First-principles data

| Crystal | Space group | Case | Theory | Remark | Result | lab value |
|---|---|---|---|---|---|---|
| ordered Mg0.5Zn0.5Br2 | - | freestanding sheet | PBEsol+D3(BJ) | - | ionization potential 7.18 eV | - |
| Al3CoTi2 | Pmm2, #25 | - | AM05 | - | mean density of states in a window of roughly ±0.4 eV centred on EF 0.813 states/eV per atom; maximum atom-resolved spin moment 0.015 μB | - |
| rock-salt LaSe | Fm-3m | (110) surface, 12.8 Å film | GGA-PBE | doubtful: it includes the strain energy of another functional's geometry | γ_surf 0.91 J m-2 | - |
| ordered Si0.5Ge0.25Sn0.25 | R3m, #160 | (11-20) facet, 4.1 Å film with H-terminated surfaces | GGA-PBE | - | slab thickness between the outermost non-H nuclei 2.194 Å; d_min (non-H atoms only) 2.361 Å | - |
| BrCsI2Pb perovskite | P4/mmm, #123 | - | SCAN | doubtful: the cell and its end members may not have kept one structure | CsPbBr3–CsPbI3 mixing energy (Pm-3m endmembers as reference) 3.152 meV atom⁻¹ | - |
| Ba2FeTaO6 (barium iron tantalate) | P4/mmm, #123 | substitutional H on the O site (HO) (next to 2 Fe), 16.7% H doping | WC | doubtful | total spin magnetic moment of the cell 3.688 μB; maximum atom-resolved spin moment 3.023 μB | - |
| ordered In0.5Al1.5O3 | R3, #146 | - | GGA-PBE | - | calculated widest gap in the density of states around EF 3.498 eV; calculated energy of the lowest unoccupied state relative to the highest occupied state 3.498 eV | - |
| B1 calcium telluride | - | (110) facet, thickness t = 8.9 Å | PET-OMat-S (machine-learned potential) | - | γ_surf 0.57 J m-2 | - |
| AlNi | C2/m | - | MACE-MPA-0 (machine-learned potential) | - | enthalpy of mixing ΔH_mix with respect to pure Fm-3m aluminum and Fm-3m nickel -478.1 meV atom⁻¹ | - |
| AlAs (aluminum arsenide) | - | neutral vacancy on the Al sublattice (VAl), simulation box of 32 atoms | PBE+D3(BJ) | doubtful: the moment doesn't fit the electron count, so bands are partly filled on this k-mesh | total spin magnetic moment of the cell 1.881 μB; maximum atom-resolved spin moment 0.327 μB | - |
| MoS3SeW | P3m1, #156 | - | GGA-PBE | - | calculated bandgap energy 0.73 eV | - |
| Al3B2P5 | Cm, #8 | substitutional S on the P site (SP) (next to 1 Al and 3 B), 1 out of 15 | LAK | doubtful: it includes the strain energy of another functional's geometry | substitution energy E_sub 0.49 eV | - |
| FeSi (iron monosilicide) | - | thin (001)-oriented layer, thickness ≈ 9 Å, Ni substituted for the outermost Fe | GGA-PBEsol | - | mean density of states in a window of roughly ±0.2 eV centred on EF 0.552 states/eV per atom | - |
| Al (aluminum) | R-3m, #166 | (10-11) facet, thickness t = 5.8 Å | r²SCAN | - | WF 4.28 eV | Al (phase not stated): work function = 4.2 eV (mean of literature values) |
| Al2GeNi9 | P-3m1, #164 | (0001) facet, thickness t = 18.3 Å | r²SCAN | - | magnetization M 0.23 μB/atom | - |
| Al4CuIr | R-3m, #166 | (11-20) facet, thickness t = 6.2 Å | PET-OMAD-S (machine-learned potential) | - | γ_surf 1.44 J m-2 | - |
| Nb2Se5Te3W2 | - | freestanding sheet | r²SCAN | doubtful: it includes the strain energy of another functional's geometry | ΔEf -0.57 eV/atom | - |
| MgO2Pt | R-3m, #166 | - | GGA-PBE | - | mean density of states in a window of roughly ±0.4 eV centred on EF 0.728 states/eV per atom | - |
| InGa3O6 | R3 | - | HSE | - | calculated bandgap energy 3.88 eV | (In0.25Ga0.75)2O3 (alloy): band gap = 4.55 eV (film) |
| SeTa2 | P4/nmm, #129 | - | LDA | - | mean density of states in a window of roughly ±0.4 eV centred on EF 0.543 states/eV per atom | - |
| β-tin telluride | - | (001) facet, thickness t = 12.6 Å | revPBE | doubtful: it includes the strain energy of another functional's geometry | γ_surf 0.08 J m-2 | - |
| ordered Sc0.5Al0.5N | P3m1, #156 | (11-20) facet, thickness t = 5.0 Å | GGA-PBEsol | - | CBM depth below vacuum 2.60 eV | - |
| C2Hf4N3Ti | Cm, #8 | substitutional Ta on the Hf site (TaHf) (site 2 of 4), 1 out of 12 | GGA-PBEsol | - | mean density of states in a window of roughly ±0.4 eV centred on EF 0.261 states/eV per atom | - |
| GdP2Pd2 | I4/mmm, #139 | - | r²SCAN | doubtful | mean density of states in a window of roughly ±0.2 eV centred on EF 0.262 states/eV per atom; spin polarization near EF -2.35 % | - |
| C7HfNb2Ta4 | R3m, #160 | - | LDA | - | mean density of states in a window of roughly ±0.4 eV centred on EF 0.307 states/eV per atom | - |
| BN (boron nitride) | P-6m2, #187 | freestanding sheet, 3 layers thick | rev-vdW-DF2 | - | cleavage energy Ecl 0.38 J m-2 | - |
| AsLiMn | P4/nmm, #129 | neutral Li on the As site (LiAs), 24-atom simulation cell, with respect to the elemental phases | PET-OMat-S (machine-learned potential) | - | energy of formation 2.87 eV | - |
| GeSiTi | - | thin (001)-oriented layer, approximately 9 Å thick, indexed in the ordered unit cell, with V on the outermost Ge sites | GGA-PBEsol | - | WF 4.43 eV | - |
| Ge2Hf3 | P4/mbm, #127 | neutral vacancy on the Hf sublattice (VHf) (6-fold site), 30-atom cell, Hf-rich growth conditions | GGA-PBE | - | energy of formation 3.08 eV | - |
| ordered Hf0.5Zr0.5N | P4/mmm, #123 | substitutional As on the N site (AsN) (next to 2 Hf and 4 Zr), 1 out of 16 | PET-OMat-S (machine-learned potential) | - | substitution energy E_sub 4.83 eV | - |
| ZrTiN2 | P3m1 | W substituting for Zr, 1 in 9 | optB86b-vdW | - | mean density of states in a window of roughly ±0.4 eV centred on EF 0.338 states/eV per atom | - |
| polar orthorhombic hafnium oxide | Pca21, #29 | - | HSE06@PBE | - | calculated direct band gap 6.482 eV | HfO2 (monoclinic, P21/c): smallest direct gap = 5.61 eV (powder, 300 K, diffuse reflectance) |